Q: What does DFT (r2SCAN) give for a (101)-oriented surface of GaAgSiS₄ in I4̄ (remark: may be polar)?
A: The surface energy is 0.61 J/m².

Q: What does hybrid DFT (HSE06) give for Li₂O₂ (lithium peroxide) in C2/m?
A: The calculated least direct gap is 5.11 eV.
Experiment gives Li2O2 (P63/mmc) an optical gap of 3.0 eV (powder, 295 K, UV/Vis diffuse reflectance).

Task: estimate the r2SCAN+rVV10 result for Sn₂₁Au₂₁Pt₄Sc₂₅Sb₄ in R3m.
Answer: bulk modulus 107 GPa

Task: estimate the r2SCANh result for rock-salt aluminum nitride.
Answer: volume 8.2 Å³ per atom
When AlN (P63mc) is measured, the volume is 10.43 Å³/atom (diffraction).

Q: What does DFT (r2SCAN) give for Bi₄Hf₃CsAs in P6/mmm?
A: The volume is 32.8 Å³ per atom.

Q: What does PBE0 give for double perovskite barium lutetium tantalate?
A: The calculated band gap is 5.83 eV.

Task: estimate the hybrid DFT (HSE06) result for NbMg₂O₂F₃ in P2/m.
Answer: calculated least direct gap 2.21 eV

Q: What does r2SCAN+U give for Mo₇Nd₇O₃₀ in R3̄ (remark: 4f moments left out; the magnetic order is undecided)?
A: The magnetic moment is 0.07 μB per atom.

Task: estimate the DFT (r2SCAN) result for a (010)-oriented surface of TaScCa₂O₆ in P1̄ (remark: may be polar).
Answer: surface energy 1.51 J/m²

Q: What does DFT (r2SCAN) give for PbSb4Te4 in P-3m1?
A: The magnetic moment is 0.00 μB per atom.

Task: estimate the Boltzmann equation in PET-MAD, on a structure that the potential relaxed and DFT didn't, with Na's mass set to 39.1 result for ordered K₀.₅Na₀.₂₅Li₀.₂₅Si in P2₁/c (temperature: 300, mass of: Na, mass: 39.1).
Answer: mean lattice thermal conductivity at 300 K by the Boltzmann equation in a learned potential, with one element's mass changed 0.72 W/(m K), lattice thermal conductivity in its best direction at 300 K by the Boltzmann equation in a learned potential, with one element's mass changed 0.79 W/(m K), lattice thermal conductivity in its worst direction at 300 K by the Boltzmann equation in a learned potential, with one element's mass changed 0.62 W/(m K), ratio of the best direction's lattice thermal conductivity to the worst's at 300 K by the Boltzmann equation in a learned potential, with one element's mass changed 1.27, mean lattice thermal conductivity with one isotope of each element at 300 K by the Boltzmann equation in a learned potential, with one element's mass changed 0.72 W/(m K) and mean width of the phonons, as a share of their frequency, at 300 K by the Boltzmann equation in a learned potential, with one element's mass changed 3.50 %

Task: estimate the r2SCAN+rVV10 result for a (210)-oriented surface of (SF₃)(BF₄) (trifluorosulfonium tetrafluoroborate) in P23.
Answer: surface energy 0.07 J/m²

Task: estimate the DFT (r2SCAN) result for Zr₄ON₃ in Pm3̄m.
Answer: density 7.30 g/cm³, energy above competing phases 114 meV/atom, cohesive energy 7.07 eV/atom and states at Fermi level 0.36 per eV per atom

Task: estimate the DFT (PBEsol) result for InTl₂ in P6₃/mmc.
Answer: resistivity at 300 K of a square wire 8 nm wide, with spin-orbit coupling 24.0 μΩ cm

Q: What does r2SCAN+rVV10 give for LaScTe6 in Pmmn?
A: The shear modulus is 22 GPa and the Young's modulus is 58 GPa.

Q: What does r2SCAN+rVV10 give for Si₃C₂ in I4₁/amd?
A: The ratio of the second-greatest to the greatest of the three principal plasma energies is 1, the share of sunlight that a flat surface absorbs is 54 %, the transmittance of daylight through a film 10 nm thick is 73 %, the plasmonic quality −ε1/ε2 at 1064 nm is 1.22, the reflectance at 1064 nm is 56 % and the contrast of the reflectance between polarisations at 1064 nm is 63 points.